Simulation summary

Pb2Sc7N6 in P63/mmc, (0001) surface
functional: r2SCAN+rVV10
WF: 4.79 eV

LaCuGeN in P4/nmm, No. 129
functional: DFT (r2SCAN)
computed band gap: 0.00 eV

InSeS in P21/c, No. 14, H interstitial
functional: r2SCAN+rVV10, against HSE06's band edges
ionization energy of the deepest defect level, measured from the nearer band edge: 0.95 eV
donor depth below Ec: 1.17 eV
acceptor level above the VBM: 0.95 eV
formation energy of H_i⁺ at the VBM: -0.10 eV

GeAs2Te4 in Pmn21, No. 31
functional: rev-vdW-DF2
density: 6.16 g/cm3
signed distance to the hull of all other phases (positive above): 3 meV atom⁻¹
observed: GeAs2Te4 (trigonal, R-3m): density = 6.26 g/cm³ (X-ray density)

hexagonal MnFeP
functional: DFT (r2SCAN)
E_f: -0.54 eV atom⁻¹

Pt4Zn11Al in C2/m
functional: DFT (r2SCAN)
mean atomic volume: 14.0 Å³/atom

Nd3AsTe3 in R3c, No. 161
functional: r2SCAN+rVV10
bulk elastic modulus: 60 GPa

BaFe4B4 in P42/n, No. 86
functional: DFT (PBEsol)
mean atomic volume: 10.8 Å³/atom

Bi2Pt2AuTe4 in C2/m, No. 12
functional: r2SCAN+D4
bulk elastic modulus: 52 GPa

Bi2SCl4 in P21/m
functional: hybrid DFT (HSE06)
computed min. direct gap: 2.63 eV
computed band gap in the presence of spin-orbit coupling: 2.13 eV

CdSiAsP in I212121, No. 24
functional: hybrid DFT (HSE06)
computed band gap: 1.83 eV

BaLa2O4 in R-3m, No. 166
functional: r2SCAN+rVV10
bulk elastic modulus: 109 GPa

BiS2 in Cmc21, No. 36
functional: r2SCAN+rVV10
computed band gap: 1.33 eV
observed: BiS2 (C2/m): optical gap = 1.1 eV (at an unstated temperature, by UV-Vis-NIR spectroscopy)

TiTa2Au2C2 in R-3m
functional: DFT (r2SCAN)
mean atomic volume: 13.9 Å³/atom

HgBeS2 in I-42d, No. 122
functional: DD-RSH-CAM with spin-orbit coupling
computed difference between the lowest direct and fundamental band gaps (E_dir − Eg) in DD-RSH-CAM: 0.00 eV

HfTi2Ru3 in P-3m1, No. 164
functional: DFT (r2SCAN)
bulk elastic modulus: 220 GPa

Ca6HgI12 in R-3, No. 148
functional: r2SCAN, without spin-orbit coupling, at 300 K
electron density-of-states effective mass: 2.10 m₀
hole density-of-states effective mass: 11.69 m₀

CuSe in Cmcm, No. 63
functional: DFT (r2SCAN)
net spin moment: 0.00 μ_B/atom

TeO2 in I41/a, No. 88
functional: hybrid DFT (HSE06)
computed band gap: 3.50 eV
observed: TeO2 (P41212): optical gap = 3.5 eV

K2S2O7 in C2/c, (010) surface
functional: DFT (r2SCAN)
surface energy per unit area: 0.22 J/m2

MoGa32Sn7Sb16Te8 in P-42m, No. 111
functional: r2SCAN+rVV10
largest local moment: 1.59 Bohr magnetons
volume magnetization μ0M: 0.00 T
energy by which FM order is favored over the best competing order: -3 meV per magnetic atom

La2O2(CN2) in P-3m1, No. 164, (10-11) surface
functional: r2SCAN+rVV10
semi-local DFT ionization potential (IP): 5.42 eV
depth of the conduction band minimum below the vacuum level in semilocal DFT: 1.36 eV

CoTi7N8 in Fm-3m, No. 225
functional: DFT (r2SCAN)
E_f: -1.70 eV atom⁻¹

Hf2ZrO in Cc, (110) surface
functional: DFT (r2SCAN)
surface energy per unit area: 2.09 J/m2